Calculated properties

r2SCAN meta-GGA gives Sc2Te3 in P21/m a V/N of 30.7 Å3/atom. Experiment gives Sc2Te3 (Fddd) a volume of 29.41 Å³/atom (298 K, diffraction). r2SCAN meta-GGA predicts that ScTaAu8 in #83 has a V/N of 17.5 Å3/atom. MACE-MPA-0 (machine-learned potential) gives marcasite-type osmium ditelluride a V/N of 23.4 Å3/atom. In the lab, OsTe2 (Pa-3) shows a volume of 21.81 Å³/atom (diffraction). DFT (PBEsol) gives CsHg2GaTe4 in #23 a V/N of 37.3 Å3/atom. HSE06 hybrid DFT gives GaAl2BP4 in #156 a V/N of 18.2 Å3/atom. r2SCAN meta-GGA predicts that MgPd2Sb in #225 has a V/N of 17.1 Å3/atom. SevenNet-0 (machine-learned potential) predicts that Ce2PtRh5B2 in #139 has a V/N of 15.5 Å3/atom. r2SCAN meta-GGA predicts that dimanganese arsenide in #216 (remark: doubtful) has a V/N of 15.3 Å3/atom. As measured, Mn2As (P4/nmm) has a volume of 14.86 Å³/atom (diffraction). PET-OMAD-S (machine-learned potential) gives Ba2Sb3AsP2 in P1 a V/N of 29.8 Å3/atom. DFT (PBEsol) gives SrCF in C2/m a V/N of 17.3 Å3/atom. r2SCAN meta-GGA gives DyCuSb2 in #129 a V/N of 23.1 Å3/atom. r2SCAN meta-GGA predicts that Ba4FeCuO4F4 in #65 has a V/N of 16.3 Å3/atom. rVV10 gives InGa3Se4 in #8 a V/N of 27.0 Å3/atom. DFT (PBEsol) predicts that CsAuS2 in #127 has a V/N of 28.6 Å3/atom. r2SCAN meta-GGA predicts that Cd2Au2InSn in #115 has a V/N of 23.3 Å3/atom. r2SCAN+rVV10 gives W2Cr4GeSi in #123 a V/N of 13.1 Å3/atom. HSE06 hybrid DFT predicts that Ta3RhPt2 in P4/mmm has a V/N of 15.9 Å3/atom. r2SCAN meta-GGA predicts that HfPt8 in I4/mmm has a V/N of 15.6 Å3/atom. optPBE-vdW gives Ta3V2Pd in #65 a V/N of 16.2 Å3/atom. PET-OMat-S (machine-learned potential) gives Y2Ni3Cu in #194 a V/N of 15.7 Å3/atom. SevenNet-l3i5 (machine-learned potential) predicts that IrNiCu2 in P4mm has a V/N of 12.5 Å3/atom. r2SCAN meta-GGA gives SrIrZn2 in P63/mmc a V/N of 21.5 Å3/atom. DFT (PBEsol) gives Sr2CaZn9 in #12 (remark: doubtful: it relaxed to a cell whose proportions differ from the given one's by over 8%) a V/N of 19.1 Å3/atom. PET-MAD-S 1.6 (machine-learned potential) predicts that InBr2 in Pnna has a V/N of 36.1 Å3/atom.